First-principles data

At the HSE06 level, trigonal Ga3BN3As [P3m1] shows a volume of 12.0 Å³ per atom.

At the PBEsol level, hexagonal LiGeSb [P63mc] shows a volume of 23.0 Å³ per atom.

At the PBEsol level, trigonal Ni2Ga2Al [P-3m1] (under biaxial strain of -0.5% in the (0001) plane) shows a volume of 13.3 Å³ per atom.

According to r2SCAN, BiSbSe3 [P21/m] has a volume of 30.8 Å³ per atom.

According to rev-vdW-DF2, monoclinic platinum diselenide [C2/m] has a volume of 22.3 Å³ per atom. As measured, PtSe2 (P-3m1) has a volume of 20.18 Å³/atom (diffraction).

At the SevenNet-l3i5 (machine-learned potential) level, Sc2Se2O6ClF [Pm] shows a volume of 17.4 Å³ per atom.

At the PBEsol level, monoclinic K4Pb2Bi3Sb [Cm] shows a volume of 42.0 Å³ per atom.

At the vdW-DF2 level, CsIO3 [R3m] shows a volume of 21.9 Å³ per atom. When CsIO3 (R3m) is measured, the volume is 20.37 Å³/atom (296 K, diffraction).

According to OFR2, rhombohedral Mg2Hg3S5 [R-3m] has a volume of 19.4 Å³ per atom.

At the PET-MAD-S 1.6 (machine-learned potential) level, monoclinic lead selenide [P21/m] (at 1.5 GPa) shows a volume of 31.7 Å³ per atom. When PbSe (Fm-3m) at ambient pressure is measured, the volume is 28.45 Å³/atom (120 K, diffraction).

At the LDA level, tetragonal trititanium aluminide [I4/mmm] shows a volume of 15.7 Å³ per atom. In the lab, Ti3Al (P63/mmc) shows a volume of 16.72 Å³/atom (300 K, diffraction).

At the optB88-vdW level, Fe4HfSi3 [P4/mmm] (-3% biaxial strain in the (001) plane) shows a volume of 11.4 Å³ per atom.

At the PET-MAD-S 1.6 (machine-learned potential) level, tetragonal SrIr2As2 [I4/mmm] shows a volume of 20.2 Å³ per atom.

At the r2SCAN level, monoclinic Ba2CaGeTe4 [P2/m] shows a volume of 36.6 Å³ per atom.

According to rev-vdW-DF2, orthorhombic HfTi2Sn [Pmmm] has a volume of 19.5 Å³ per atom.

At the PBEsol level, hexagonal MgZnO2 [P63mc] (at 1.5 GPa) shows a volume of 11.7 Å³ per atom.